According to LDA, CdSiO3 in Cm (remark: doubtful: it includes the strain energy of another functional's geometry) has a formation enthalpy of -2.14 eV per atom. In the lab, CdSiO3 (phase not stated) shows a formation enthalpy of -271.06 kcal/mol (298 K). At the GW (G₀W₀@LDA) level, HfPtS4 in P2/m (+2.4% biaxial strain in the (100) plane, other dimensions held) (remark: doubtful: the step to a band edge, which was taken from another method's bands, may not hold here) shows a calculated min. direct gap of 1.666 eV. According to PET-MAD-S 1.6 (machine-learned potential), Al2PAs in P-4m2 ((001)-plane biaxial strain: -1.2%) has an atomic volume of 21.4 Å3/atom. At the PBEsol level, Na2CO3 in C2/m shows a calculated VBM–CBM gap of 3.76 eV. According to LAK, Bi2O2Te in I4/mmm has a formation enthalpy of -0.95 eV per atom. At the PET-OMAD-S (machine-learned potential) level, Pb3As2O8 in C2 shows a lowest q = 0 optical phonon frequency ν_opt (minus sign if imaginary) of 51.13 cm^-1. According to PBE, Ca3BAsO3 in P63/mmc has a formation enthalpy of -2.39 eV per atom. At the r2SCAN level, AuCrTe2 in P-3m1 (remark: doubtful: it includes the strain energy of another functional's geometry) shows a formation enthalpy of -0.16 eV per atom. At the PBE level, a 2D form of V2Se3Te shows a ⟨dNN⟩ of 2.536 Å, a z_max − z_min of the atomic positions of 3.440 Å, an a of 3.405 Å, a b lattice parameter of 5.887 Å and a ⟨dNN⟩ (V site, 6-fold coordination) of 2.560 Å. According to rSCAN, WMo3N2 in P-4m2 (33% unlike-species pairs, P-4m2 ordering) (remark: doubtful: it includes the strain energy of another functional's geometry) has an energy per atom referenced to the Pmm2 atomic arrangement of 0.802 meV per atom. According to PBEsol, Heusler MnCo2Si in Fm-3m has a ρ of 7.694 g/cm³, a ⟨dNN⟩ of 2.415 Å, an a of 5.577 Å and a ⟨dNN⟩ (Mn site, 8-fold coordination) of 2.415 Å. When MnCo2Si (Fm-3m) is measured, a = 5.645 Å (Heusler). At the PET-MAD-S 1.6 (machine-learned potential) level, Sn3P4 in P63/m shows a lowest q = 0 optical phonon frequency ν_opt (minus sign if imaginary) of -92.29 cm^-1. At the r2SCAN level, tetragonal Ruddlesden-Popper Sr3Hf2O7 in I4/mmm (at 3 GPa) shows an atomic volume of 14.3 Å3/atom. At the LDA level, SiGe2N4 in P21/m ((010)-plane biaxial strain: +1%) shows a directionally averaged hole effective mass (harmonic mean) of 1.443 m0. According to HSE06, a 2D form of GeInSbTe4 (remark: doubtful) has an electron affinity of 4.81 eV. According to r2SCAN, MgPdTe4 in P21/c (ε_biax = +1% in the (010) plane, all other strains zero) has a N(E) within ~0.4 eV of EF of 0.424 states/eV per atom. At the PBEsol level, HfZr3O8 in I-42m (pressurized to 6 GPa) (remark: doubtful) shows a directionally averaged hole effective mass (harmonic mean) of 1.176 m0. According to PBE+D3(BJ), SnPt3SSe7 in P3m1 ((0001)-plane biaxial strain: +2.4%) has a lattice strain Δd/d0 of the (0001) planes of -3.791 %. At the SCAN level, In3Ga2AlP6 in Cm shows a directionally averaged hole effective mass (harmonic mean) of 0.222 m0. At the PBEsol level, CoNiCu in Cm (uniaxial [010] strain of -3%) shows a net magnetic moment μ of 0.71 μ_B/atom. According to LDA, orthorhombic CaCl2 in Pnnm has an atomic volume of 25.4 Å3/atom. Experimentally, it has a volume of 28.09 Å³/atom (diffraction). At the PBEsol level, Pd3Ni4 in R3m (non-spin-polarized) shows an atomic volume of 12.3 Å3/atom. At the PBEsol level, Fe2Pt2Ni in I4mm shows a calculated VBM–CBM gap of 0.00 eV. At the PBEsol level, Ba2AlTaO6 in P4/mmm ((001)-plane biaxial strain: +1%) shows a lowest q = 0 optical phonon frequency ν_opt (minus sign if imaginary) of 95.08 cm^-1. At the HSEsol level, CuC5N3H4S in P21 (at 4 GPa) shows a calculated min. direct gap of 2.361 eV. At the r2SCAN+rVV10 level, TaNbAsP in Imm2 (uniaxial [010] strain of -0.8%) shows a calculated VBM–CBM gap of 0.00 eV. According to HSE06@PBE, a 2D form of WMoSeS2Te (+1.6% uniaxial strain along the shortest lattice vector, other dimensions fixed) (remark: doubtful) has an ionization potential (IP) of 6.10 eV. At the PBEsol level, SrGe6N8 in Imm2 shows a directionally averaged hole effective mass (harmonic mean) of 1.311 m0. At the GFN1-xTB (tight binding) level, NbRu3O8 in Cmmm shows an atomic volume of 10.7 Å3/atom. At the PBEsol level, Rh shows an atomic volume of 13.6 Å3/atom. Experiment gives Rh (Fm-3m) a volume of 13.75 Å³/atom (diffraction). According to Tersoff (force field), GeSi3 in P2/m (uniaxial [100] strain of +0.5%) (remark: without LO-TO splitting) has a highest Γ-point phonon frequency of 526 cm^-1. In the lab, Si0.75Ge0.25 (diamond-type random alloy, Fd-3m) shows a highest zone-centre phonon of 502 cm⁻¹ (film, 300 K, Raman scattering). According to PET-OMat-S (machine-learned potential), Ti2SiV in P4/mmm has an atomic volume of 14.7 Å3/atom.